First-principles data

## K3H2F in Immm
SG4 results
calculated bandgap: 3.68 eV

## MgNi2O3 in #12
DD-r2SCANH results
calculated bandgap: 4.11 eV

## LaInSiSn in #47
hybrid DFT (HSE06) results
calculated bandgap: 0.00 eV

## rock-salt YN, +1% biaxial strain parallel to (001)
DFT (PBEsol) results
remark: doubtful: the gap is so narrow that the bands may be crossed or inverted
calculated bandgap: 0.03 eV
measured: unstrained YN (Fm-3m): band gap = 1.5 eV

## BFCl2 in #63, at a pressure of 6 GPa
r2SCAN+D3(BJ) results
calculated bandgap: 5.15 eV

## Rb2Cu2HfS4 in C222
AM05 results
calculated bandgap: 2.17 eV

## InGa2TeSe2 in #156, +1.2% biaxial strain parallel to (0001)
HSE06+D3(BJ) results
calculated bandgap: 0.67 eV

## CaZnCdGaAl in #5
hybrid DFT (HSE06) results
calculated bandgap: 0.00 eV

## ZrNiCuAl in #216
WC results
calculated bandgap: 0.00 eV

## SrAg2GaSn in #44
hybrid DFT (HSE06) results
calculated bandgap: 0.00 eV

## ordered Cd0.25Zn0.75S in #160, at a pressure of 3 GPa
DD-r2SCANH results
calculated bandgap: 3.36 eV
measured: Cd0.25Zn0.75S (alloy, P63mc): band gap = 3.2 eV (film, optical absorption)

## rocksaline MgMoN2, +4.5% biaxial strain parallel to (10-10)
WC results
calculated bandgap: 0.64 eV